- Ti$_2$ZnGa$_3$ [Cmmm], -1% [100] uniaxial strain: HSE06 volume 15.2 Å³/atom
- Fe3Co3PdNi5 [Pmm2], at 4 GPa: EAM (force field) volume 11.3 Å³/atom
- barium hexaboride [Pm$\bar{3}$m]: PBEsol volume 10.9 Å³/atom; vs measured: volume = 11.11 Å³/atom (diffraction)
- ScIn2Al2Sb5 [R3m]: PET-OMAD-S (machine-learned potential) volume 32.3 Å³/atom
- SnW$_2$O$_8$ [P$\bar{3}$m1]: r2SCAN+D3(BJ) volume 15.6 Å³/atom
- La$_2$Lu$_2$SiGeO [I4mm]: r2SCAN+rVV10 volume 22.9 Å³/atom
- Hf$_2$Ti$_2$Al$_3$ [P6/mmm]: SevenNet-l3i5 (machine-learned potential) volume 18.1 Å³/atom
- O₈P₂SrTi [C2/c, #15]: SevenNet-0+D3(BJ) (machine-learned potential) volume 13.0 Å³/atom; vs measured: volume = 12.90 Å³/atom (293 K, diffraction)
- Zn$_5$In$_2$S$_8$ [I$\bar{4}$m2], -0.8% [110] uniaxial strain: r²SCAN volume 21.5 Å³/atom
- Ca$_3$Ag$_2$Ga [P4/mmm]: PET-OMat-S (machine-learned potential) volume 25.4 Å³/atom
- Sc2GaAl3 [R-3m]: PBEsol volume 17.5 Å³/atom
- BiO2 [I41/amd]: BEEF-vdW volume 18.4 Å³/atom; vs measured: BiO2 (P21/m): volume = 23.80 Å³/atom (298 K, diffraction)
- MoNO$_5$ [C2/c], under an applied pressure of 4 GPa: PBEsol (remark: doubtful) volume 10.1 Å³/atom
- TaVO5 [Pmc21], +1.5% biaxial strain in the (001) plane: PET-OMAD-S+D3(BJ) (machine-learned potential) volume 15.2 Å³/atom; vs measured: unstrained TaVO5 (Pnma): volume = 16.19 Å³/atom (diffraction)
- WPt5 [P4/mmm]: MACE-MPA-0 (machine-learned potential) volume 15.7 Å³/atom
- ZrSnPt3Se10 [P3m1]: rVV10 volume 23.6 Å³/atom
- Al$_5$B$_2$P$_2$As$_5$ [R3m], (0001) in-plane biaxial strain of +1%: PBEsol volume 19.8 Å³/atom
- zinc bromide [P$\bar{3}$m1]: rev-vdW-DF2 volume 25.3 Å³/atom; vs measured: ZnBr2 (I41/acd): volume = 29.42 Å³/atom (diffraction)
- PbCuF$_4$ [C2/m]: SevenNet-0 (machine-learned potential) volume 16.0 Å³/atom
- BaCu$_2$O$_2$ [I4$_1$/amd], (110) in-plane biaxial strain of +1.5%: PBEsol volume 16.3 Å³/atom; vs measured: unstrained BaCu2O2 (I41/amd): volume = 16.48 Å³/atom (diffraction)
- MnFeNi$_6$ [P4/mmm], under an applied pressure of 2 GPa: MACE-MPA-0 (machine-learned potential) volume 11.2 Å³/atom
- Sr$_2$LaInTe$_4$ [P2/m]: mBEEF volume 37.7 Å³/atom
- Be$_3$Hg$_3$SeTe$_5$ [P3m1], +2% [0001] uniaxial strain: MS-B86bl volume 28.1 Å³/atom
- CaScMg4Cu4 [P-1]: PET-OMat-S (machine-learned potential) volume 20.1 Å³/atom
- BaSrMnZn₂As₂O₂ [I4mm], -0.5% biaxial strain in the (001) plane: MACE-MPA-0 (machine-learned potential) volume 18.8 Å³/atom
- bismuth bromide [P2$_1$/c], +1% [010] uniaxial strain: rev-vdW-DF2 volume 35.7 Å³/atom; vs measured: unstrained BiBr3 (C2/m): volume = 36.37 Å³/atom (diffraction)
- In4TeS3 [C2/m], Cm order with 0% unlike pairs: PBEsol volume 25.0 Å³/atom
- palladium(II) selenide [P6$_3$/mmc]: LDA volume 17.5 Å³/atom; vs measured: PdSe (P42/mbc): volume = 19.50 Å³/atom (153 K, diffraction)
- Sc$_3$Ag$_2$Hg [P4/mmm]: HSE06 volume 20.6 Å³/atom
- Ag$_5$Sn$_3$ [C2/m]: PBEsol volume 19.8 Å³/atom
- ordered CdSe$_{0.2}$Te$_{0.8}$ [I$\bar{4}$m2]: r²SCAN volume 33.9 Å³/atom
- Hf$_3$ZrSi$_2$Te$_2$ [P3m1]: MS-B86bl volume 21.4 Å³/atom